[HSE06@PBE] MgF2, (100) film, about 9 Å thick, with H for the outermost F: calculated min. direct gap = 6.397 eV
[HSE06@PBE] ZrO2 [Pca21], (100) surface, 13.3 Å film: calculated min. direct gap = 5.498 eV; vs experimental value: bulk ZrO2 (monoclinic, P21/c): smallest direct gap 5.3 eV (electron energy loss spectroscopy)
[DFT-PBEsol] Ga2BAs3 [P3m1], (11-20)-oriented surface, slab thickness = 5.8 Å (remark: doubtful: the gap is so narrow that the bands may be crossed or inverted): calculated min. direct gap = 0.200 eV
[SCAN] GaAlAs2 [Pmn2_1], (100)-oriented surface, slab thickness = 8.0 Å: calculated min. direct gap = 1.404 eV
[DFT-PBEsol] GaAl5N6 [P31m], (10-10) surface, 9.4 Å film: calculated min. direct gap = 2.806 eV
[HSEsol] SiO2, (100)-cut slab, film thickness ~8 Å: calculated min. direct gap = 6.444 eV
[rev-vdW-DF2] GaTaC2 [R3m], (11-20)-oriented surface, slab thickness = 8.6 Å: calculated min. direct gap = 0.657 eV
[PBE+D3(BJ)] Sb2S3 [R-3m], sheet, 2 layers: calculated min. direct gap = 0.497 eV; vs experimental value: bulk Sb2S3 (Pnma): smallest direct gap 1.72 eV (single crystal, optical absorption)
[HSE06@PBE] LiGaS2 [Pna2_1], (100)-oriented surface, slab thickness = 9.8 Å: calculated min. direct gap = 3.618 eV; vs experimental value: bulk LiGaS2 (Pna21): band gap 4.15 eV
[HSE06+D3(BJ)] Nb2S5 [C2]: calculated min. direct gap = 1.352 eV
[PBE0@PBE] Tl2CdSnTe4 [I-42m], (100)-oriented surface, slab thickness = 4.3 Å: calculated min. direct gap = 2.250 eV
[revPBE] CuPt-ordered Ga2PAs [R3m], (11-20)-oriented surface, slab thickness = 5.9 Å: calculated min. direct gap = 0.764 eV; vs experimental value: GaP0.5As0.5 (alloy, F-43m): smallest direct gap 2.04 eV (polycrystal, 1e+17 carriers per cm³, 300 K, electroreflectance)
[DFT-PBE] WMoS4 [Pmmn], sheet, 2 layers: calculated min. direct gap = 1.652 eV; vs experimental value: bulk WMoS4 (alloy, P63/mmc): smallest direct gap 1.85 eV (photoluminescence)
[DFT-HSE06] SnBiSbTe4 [R-3m]: calculated min. direct gap = 0.640 eV
[HSE06@PBE] Ta2Se5 [Pmmn], ultrathin sheet, 1 ML: calculated min. direct gap = 1.608 eV
[HSE06@PBE] PbBr2 [Cmce]: calculated min. direct gap = 3.340 eV; vs experimental value: PbBr2 (Pnma): band gap 4.23 eV (from exciton spectrum)
[DFT-PBE] Li2GeO3 [Cmc2_1], (100)-oriented surface, slab thickness = 14.4 Å: calculated min. direct gap = 3.855 eV; vs experimental value: bulk Li2GeO3 (Cmc21): optical gap 6.0 eV
[DFT-PBE] BiGaO3 [C2/m], (001)-oriented surface, slab thickness = 20.7 Å: calculated min. direct gap = 1.887 eV
[HSE06@PBE] GaAlN2, (11-20)-cut slab, film thickness ~8 Å: calculated min. direct gap = 3.284 eV
[rev-vdW-DF2] WMoTe4 [C2/m], sheet, 1 layer: calculated min. direct gap = 1.111 eV
[DFT-PBEsol] In3GaAlP5 [Imm2], (010)-oriented surface, slab thickness = 4.0 Å: calculated min. direct gap = 1.594 eV
[DFT (LDA)] 2H-MoTe2 [P63/mmc], sheet, 4 layers: calculated min. direct gap = 1.134 eV; vs experimental value: MoTe2 (P63/mmc): smallest direct gap 1.06 eV (roughly, as the A exciton's energy, at an unstated temperature, by spectroscopic ellipsometry, on exfoliated multilayer flakes)
[PBE0] ScPO4 [I-4]: calculated min. direct gap = 7.461 eV
[DFT-PBEsol] Sn2ZnO3 [C2/m], (100)-oriented surface, slab thickness = 4.4 Å: calculated min. direct gap = 0.904 eV